DFT results

| formula | space group | case | method | remark | cell volume per atom [Å³ per atom] | measured |
|---|---|---|---|---|---|---|
| trigonal TaPt2S2Se4 | P3m1, No. 156 | uniaxial strain ε = -1% along [11-20] | rev-vdW-DF2 | - | 21.1 | - |
| tetragonal ScSb2 | P4/nmm, No. 129 | - | MACE-MPA-0 (machine-learned potential) | - | 25.2 | - |
| monoclinic ScAuV2O7 | C2, No. 5 | - | HSE | - | 13.9 | - |
| In3AlAs4 | R-3m | - | PET-OMat-S (machine-learned potential) | - | 22.5 | - |
| CdHfO3 | R3c | R3 order with 100% unlike pairs | MACE-MPA-0 (machine-learned potential) | - | 13.0 | - |
| tetragonal LuPt3Ge | P4mm, No. 99 | - | HSE12s | - | 18.4 | - |
| monoclinic Te2PtS6 | C2/m, No. 12 | - | optPBE-vdW | - | 24.6 | - |
| triclinic Y2CBrCl | P1, No. 1 | - | HSE06+D3 | - | 23.1 | - |
| trigonal ZnHgSSe | P3m1, No. 156 | (10-10) in-plane biaxial strain of -4.5% | MACE-MPA-0+D3(BJ) (machine-learned potential) | - | 23.4 | - |
| rhombohedral Ga2Al2B3As7 | R3m, No. 160 | - | GGA-PBEsol | - | 18.7 | - |
| Fe7Mo6 mu phase | - | - | HSE | doubtful | 13.8 | - |
| Pb2AlTaO6 | P4/mmm | - | r²SCAN | - | 12.2 | - |
| triclinic C17H22O5S | P1, No. 1 | under 1.5 GPa pressure | PET-OMat-S+D3(BJ) (machine-learned potential) | - | 8.2 | C17H22O5S (P1) at ambient pressure: volume = 9.11 Å³/atom (100 K, diffraction) |
| tetragonal HfZr2Mg3 | I4/mmm, No. 139 | (110) in-plane biaxial strain of -2% | r²SCAN | - | 21.3 | - |
| rhombohedral Sc4AuAg2Al | R-3m, No. 166 | - | PET-OMAD-S (machine-learned potential) | - | 19.1 | - |
| CoNi5O8 | F-43m | +2% biaxial strain in the (111) plane | CHGNet 0.3.0 (machine-learned potential) | - | 10.4 | - |
| tetragonal Co4Pt5In | P4/mmm, No. 123 | - | GGA-PBEsol | - | 13.8 | - |
| tetragonal LaPd4Al2 | I4/mmm, No. 139 | - | GGA-PBEsol | - | 16.9 | - |
| triclinic C8H8N18O8 | P-1, No. 2 | - | HSE06+D3 | - | 10.4 | volume = 10.31 Å³/atom (85 K, diffraction) |
| Hf3Co2Cu3 | P-62m | - | SevenNet-0 (machine-learned potential) | doubtful: it relaxed to a cell whose proportions differ from the given one's by over 8% | 15.5 | - |
| monoclinic HfSn2S2Se4 | Cm, No. 8 | uniaxial strain ε = +0.8% along [010] | r²SCAN+D3(BJ) | - | 25.2 | - |
| rhombohedral ordered Mg0.8Hg0.2Te | R-3m, No. 166 | - | PET-MAD-S 1.6 (machine-learned potential) | - | 27.0 | - |
| cubic Bi12HfO20 | I23, No. 197 | (001) in-plane biaxial strain of +1.2% | GGA-PBEsol | - | 16.3 | - |
| C8H6O4 | P-1 | at 1 GPa | r²SCAN+D3(BJ) | - | 8.7 | C8H6O4 (P-1) at ambient pressure: volume = 9.85 Å³/atom (298 K, diffraction) |